Calculated properties

crystal; space group; case; theory; remark; result; measured
Sn2S3; C2/m; -; HSE06+D3(BJ); -; volume 21.9 Å³ per atom; Sn2S3 (Pnma): volume = 23.34 Å³/atom (diffraction)
LaNi2Si; Pmmn, no. 59; -; HSE12; -; computed band gap 0.00 eV; -
Sr2MnSnO6; I4/m, no. 87; +2.4% biaxial strain in the (001) plane; HSE06; -; "largest spin moment on one atom 2.740 μB; energy relative to the unstrained cell 13.29 meV/atom; mean in-plane stress, positive in tension 7.176 GPa"; -
Ca2Rh3As; R-3m, no. 166; -0.5% biaxial strain in the (0001) plane; r2SCAN; -; lowest optical phonon at the zone centre (negative if imaginary) 93.59 cm⁻¹; -
SiGe5P6; Cm; -; r2SCAN+D3(BJ); -; volume 21.4 Å³ per atom; -
Nb2Ti2CN2; Imm2, no. 44; on the lattice of Nb2Mo2CN2; r2SCAN+SOC; -; density of states within about 0.2 eV of the Fermi level 0.458 states/eV per atom; -
ordered Hf0.5Zr0.5Pb2; P-1, no. 2; -; OFR2; -; volume 24.6 Å³ per atom; -
Ta2Mo3Ni; R-3m, no. 166; on the lattice of Ta2V3Ni; HSE06; -; computed band gap 0.00 eV; -
LiBiOSe; P4/nmm, no. 129; -2.25% biaxial strain in the (001) plane; r2SCAN; -; volume 17.3 Å³ per atom; -
Ba2BeN2; I4/mmm, no. 139; +1.5% uniaxial strain along [100]; r2SCAN; -; lowest optical phonon at the zone centre (negative if imaginary) 71.85 cm⁻¹; -
Sr2H3F; Pn-3m, no. 224; -; PBEsol; -; birefringence (extraordinary less ordinary index) 0.000; -
TaNi2Si2; I4/mmm, no. 139; -; HSEsol; -; volume 12.3 Å³ per atom; -
ZnPb3Te4; R3m, no. 160; -; r2SCAN; -; "density 6.041 g/cm³; mean distance to the nearest neighbour 2.907 Å; lattice constant a 4.401 Å; lattice constant c 58.87 Å; mean distance from the Pb site to its 4 nearest neighbours 3.202 Å"; -
Ti5Ru; Cmmm, no. 65; -; CHGNet 0.3.0 (machine-learned potential); "doubtful: it relaxed to a cell whose proportions differ from the given one's by over 8%; without LO-TO splitting"; top optical phonon 202 cm⁻¹; -
palladium diantimonide; Pnnm, no. 58; -1.2% uniaxial strain along [010]; HSE06; -; computed band gap 0.00 eV; unstrained PdSb2 (Pa-3): band gap = 0 eV (a metal, no gap)
B2Al4AsSb5; P3m1, no. 156; +4.5% shear strain between [0001] and [1-100]; r2SCAN; without LO-TO splitting; top optical phonon 545 cm⁻¹; -
yttrium disilicide; P6/mmm, no. 191; -; rev-vdW-DF2; without LO-TO splitting; top optical phonon 396 cm⁻¹; -
KF2; I4/mmm, no. 139; -; PET-MAD-S 1.6 (machine-learned potential); -; volume 16.4 Å³ per atom; -
TaCoRh2; P4/mmm, no. 123; -; HSE06; -; bulk modulus 287 GPa; -
Ni5SnSb; P4/mmm, no. 123; -; HSE06; -; computed band gap 0.00 eV; -
ordered GeS0.5Te0.5; R3m, no. 160; -; rVV10; -; volume 25.5 Å³ per atom; -
chalcopyrite CdSnSb2; -; +1.2% biaxial strain in the (100) plane; r2SCAN; -; "lattice constant c 13.13 Å; density 5.577 g/cm³; mean distance to the nearest neighbour 2.839 Å; shortest distance from Cd to its first shell of neighbours 2.837 Å; longest distance from Cd to its first shell of neighbours 2.837 Å; strain normal to the (100) plane -1.379 %"; -
BaPtInSn2; Imm2, no. 44; -; rev-vdW-DF2; -; bulk modulus 56 GPa; -
Ga4Al3PAs6; R3m, no. 160; +3% uniaxial strain along [0001], other dimensions held; SevenNet-0 (machine-learned potential); -; lowest optical phonon at the zone centre (negative if imaginary) 33.90 cm⁻¹; -